{"compound": "CN₂NbTi₂", "space_group": "#156", "system": "neutral titanium-site vacancy (next to 6 N), supercell size: 24 atoms, reference: pure elements", "method": "PET-OMat-S (machine-learned potential)", "defect formation energy [eV]": 3.46}
{"compound": "ε-InSe", "system": "freestanding sheet, 1L nanosheet", "method": "PBE+D3", "electron affinity [eV]": 4.32, "measured": "InSe (layered, R3m): electron affinity 4.45 eV (few layers)"}
{"compound": "Br₉Cs₃P₂", "space_group": "#164", "method": "DFT-PBEsol", "remark": "doubtful", "mean electron mass [m_e]": 0.34}
{"compound": "(001)-oriented ordered Sn₀.₅Ge₀.₅O₂ surface", "space_group": "#14", "system": "10.3 Å thick layer", "method": "DFT-PBE", "surface energy [J/m2]": 1.21}
{"compound": "ordered GaSe₀.₇₅S₀.₂₅", "space_group": "#156", "method": "DFT-HSE06", "theoretical widest gap near the Fermi level [eV]": 1.839, "theoretical gap between filled and empty levels [eV]": 1.839}
{"compound": "beta-N₄Si₃", "system": "neutral silicon-site vacancy, 42-atom simulation cell, Si-rich chemical potentials", "method": "DFT-PBEsol", "defect formation energy [eV]": 11.99}
{"compound": "BrMoTe₄", "space_group": "#2", "system": "freestanding sheet, 2-layer", "method": "rVV10", "ionization energy [eV]": 5.12}
{"compound": "ordered Sn₀.₅Ge₀.₅Se", "system": "freestanding sheet", "method": "DFT-PBEsol", "electron affinity [eV]": 4.04}
{"compound": "ordered HfSe₁.₅S₀.₅", "space_group": "#8", "system": "freestanding sheet, 1L nanosheet", "method": "PBE0@PBE", "electron affinity [eV]": 4.41}
{"compound": "NTa", "space_group": "#164", "system": "fluorine replacing nitrogen, biaxial ε∥ = -1.5% on (0001), doping level 1/18", "method": "DFT-PBEsol", "substitution energy [eV]": 1.39}
{"compound": "Ag₃PS₃", "space_group": "#161", "method": "SCAN", "theoretical band gap [eV]": 1.31}
{"compound": "NbAs", "space_group": "I41md", "method": "TPSS", "remark": "doubtful: it includes the strain energy of another functional's geometry", "energy of formation [eV/atom]": -0.69}
{"compound": "TaNbSSe3", "space_group": "P3m1", "system": "neutral S vacancy, 24-atom cell", "method": "DFT (LDA)", "remark": "doubtful", "density of states within about 0.4 eV of the Fermi level [states/eV per atom]": 0.562}
{"compound": "(112̄0)-oriented WC-type NNb surface", "space_group": "#187", "system": "8.9 Å thick layer", "method": "DFT-PBE", "surface energy [J/m2]": 2.88}
{"compound": "Al3GaAs4", "space_group": "P-43m", "system": "In substituting for Ga, 1 in 4", "method": "HSE06@PBE", "theoretical widest gap near the Fermi level [eV]": 1.903, "theoretical gap between filled and empty levels [eV]": 1.903, "measured": "undoped Ga0.25Al0.75As (alloy, F-43m): band gap 2.0 eV (300 K, indirect, Schottky barrier photoresponse)"}
{"compound": "MoO₈Ta₂V", "space_group": "#8", "method": "DFT-r2SCAN", "volume [Å³/atom]": 13.1}
{"compound": "ilmenite-type LiNbO3", "space_group": "R-3", "system": "(0001) surface, 9.4 Å film", "method": "DFT-PBEsol", "electron affinity [eV]": 2.71, "measured": "LiNbO3 (R3c): electron affinity 1.5 eV"}
{"compound": "In₃MgPt₂", "space_group": "#160", "system": "neutral interstitial boron atom, 24 atoms per supercell", "method": "DFT-r2SCAN", "density of states within about 0.4 eV of the Fermi level [states/eV per atom]": 0.383}
{"compound": "(100)-oriented B₂MgS₆Sr₂ surface", "space_group": "#12", "system": "9.7 Å thick layer", "method": "HSE06@PBE", "theoretical smallest direct gap [eV]": 2.713}
{"compound": "B₂LuO₆Sc", "space_group": "#148", "system": "titanium replacing lutetium, substitution level 1/4", "method": "DFT-HSE06", "remark": "doubtful", "theoretical widest gap near the Fermi level [eV]": 3.094}
{"compound": "CoFe₆Mn", "space_group": "#123", "method": "AM05", "density of states within about 0.4 eV of the Fermi level [states/eV per atom]": 1.024, "spin polarisation near the Fermi level [%]": 24.29, "largest spin moment on one atom [μB]": 2.300}
{"compound": "(111)-oriented L12 Fe₃Pd surface", "space_group": "#221", "system": "6.5 Å thick layer", "method": "DFT-PBE", "mean distance to the nearest neighbour [Å]": 2.599, "distance between the film's outermost nuclei [Å]": 4.387, "shortest distance between two atoms [Å]": 2.583}
{"compound": "Cd3Hg2SeTe4", "space_group": "I-4m2", "system": "(100) surface, 4.6 Å film", "method": "WC", "remark": "doubtful: it includes the strain energy of another functional's geometry", "surface energy [J/m2]": 0.27}
{"compound": "(010)-oriented Cd₄S₂SeTe surface", "space_group": "#8", "system": "10.7 Å thick layer", "method": "PET-OMat-S+D3(BJ) (machine-learned potential)", "surface energy [J/m2]": 0.39}